Calculated properties

When In5GaP5As (P3m1) is calculated with GFN1-xTB (tight binding) (remark: without LO-TO splitting), the ω_max(Γ) is 363 cm⁻¹.
Experiment gives CaMgC2O6 (R-3) a static permittivity of 8 (dolomite). We ran PBEsol on dolomite CaMgC2O6 and found that its static dielectric constant κ is 7.9.
Experimentally, unstrained MgCu2SiS4 (Pmn21) has an optical gap of 3.2 eV (at an unstated temperature, by diffuse reflectance). We ran LDA on wurtz-stannite MgCu2SiS4 (under biaxial strain of +0.5% in the (001) plane) and found that its calculated band-gap energy is 1.48 eV.
We ran WC on Ti3NbO8 (Cmmm, orthorhombic) and found that its magnetic moment per atom is 0.08 μ_B/atom.
Experiment gives unstrained HgGa2Se4 (I-4) a band gap of 1.95 eV. We ran AM05 on defect chalcopyrite mercury selenogallate (I-4, tetragonal) (uniaxially strained by +1% along [001]) and found that its calculated band-gap energy is 0.98 eV.
We ran r2SCAN on La2GaAl2Ge (P-6m2, hexagonal) and found that its calculated band-gap energy is 0.00 eV.
When Ba2ZrSnS6 (Pmn2_1, orthorhombic) is calculated with SevenNet-l3i5 (machine-learned potential), the formation energy from the elements is -1.44 eV per atom.
When CaGaSn (P63/mmc) (at 1 GPa) is calculated with PBEsol (remark: doubtful), the density of states within about 0.4 eV of the Fermi energy is 0.177 states/eV per atom.
When Ag4La3SbO4S4 (I4mm, tetragonal) is calculated with HSE06, the calculated band-gap energy is 2.69 eV.
Measurements on Bi2S3 (Pnma) find an optical gap of 1.26 eV (at room temperature, by diffuse reflectance, on a powder). When bismuthinite (bismuth sulphide) (Pnma, orthorhombic) (uniaxially strained by -3% along [001]) is calculated with revTPSS, the calculated band-gap energy is 1.35 eV.
We ran MACE-MPA-0 (machine-learned potential) on TiMo2AlC2 (P63/mmc) and found that its polycrystalline shear modulus in the Voigt-Reuss-Hill approximation is 126.5 GPa, its VRH Young's modulus is 318.8 GPa, its single-crystal elastic constant C11 is 420.3 GPa, its single-crystal elastic constant C12 is 130.8 GPa, its single-crystal elastic constant C13 is 148.3 GPa and its single-crystal elastic constant C33 is 313.2 GPa.
When Nb4Mo3Ru2 (P-3m1, trigonal) is calculated with PBEsol+SOC, the density of states within about 0.2 eV of the Fermi energy is 0.651 states/eV per atom.